When Ba2LaNbO6 (space group I4/m) is calculated with DFT-HSE06, the computed minimum direct band gap is 4.68 eV. When Y4GeS2Br4 (space group P-3m1) is calculated with DFT-r2SCAN, the computed minimum direct band gap is 1.06 eV. We ran r2SCANh on MgSnP2 (space group I-42d) and found that its computed minimum direct band gap is 2.29 eV, its density is 3.42 g/cm³ and its ΔE vs. competing phases is -10 meV/atom. When Rb2Ac2SeS3 (space group Pm) is calculated with r2SCAN+rVV10, the computed minimum direct band gap is 2.99 eV. We ran DFT-r2SCAN on double perovskite La2MgIrO6 and found that its computed minimum direct band gap is 0.17 eV. We ran DFT-HSE06 on Ra2HfO4 (space group I4/mmm) and found that its computed minimum direct band gap is 4.96 eV. We ran DFT-HSE06 on Cs2CuInBr6 (space group Fm-3m) and found that its computed minimum direct band gap is 0.48 eV. When WMoO6 (space group Pmn21) is calculated with DFT-PBE, the computed minimum direct band gap is 1.49 eV. When CdAs (space group P42/mnm) is calculated with DFT-HSE06, the computed minimum direct band gap is 0.52 eV. When CsLiCl2 (space group P4/nmm) is calculated with r2SCAN+rVV10, the computed minimum direct band gap is 6.12 eV. We ran DFT-HSE06 on KSrTaO4 (space group P3m1) and found that its computed minimum direct band gap is 5.34 eV and its density is 4.75 g/cm³. We ran DFT-HSE06 on LiBiBr6 (space group R-3) and found that its computed minimum direct band gap is 0.66 eV. When Ga2Cr3O8 (space group C2/m) is calculated with DFT-HSE06, the computed minimum direct band gap is 2.05 eV and the density is 5.00 g/cm³. We ran DFT-r2SCAN on YZrO2N (space group Pna21) and found that its computed minimum direct band gap is 3.49 eV. We ran DFT-HSE06 on Ca4AlAsS4 (space group P3m1) and found that its computed minimum direct band gap is 3.25 eV. We ran DFT-HSE06 on NaHSO4 (space group Cc) and found that its computed minimum direct band gap is 7.84 eV. When LaPaS4 (space group R-3m) is calculated with DFT-HSE06, the computed minimum direct band gap is 2.78 eV. When VSbO4 (space group I41md) is calculated with r2SCAN+rVV10, the computed minimum direct band gap is 0.68 eV. We ran r2SCAN+rVV10 on Ag3AuTe2 (space group Pc) and found that its computed minimum direct band gap is 0.37 eV. Measurements on Ag3AuTe2 (cubic petzite, I4132) find a band gap of 0.58 eV (powder, 300 K, UV-Vis-NIR diffuse reflectance). When RbLuO2 (space group P63/mmc) is calculated with DFT-PBE, the computed minimum direct band gap is 3.36 eV. We ran DFT-HSE06 on Hg3O2I (space group C2/m) and found that its computed minimum direct band gap is 1.80 eV. When ZnGaSbTe (space group R3m) is calculated with DFT-HSE06, the computed minimum direct band gap is 1.31 eV. We ran r2SCAN+rVV10 on RbAg3Te2 (space group P-1) and found that its computed minimum direct band gap is 0.64 eV. We ran DFT-HSE06 on OsAsTe (space group P21/c) and found that its computed minimum direct band gap is 2.20 eV.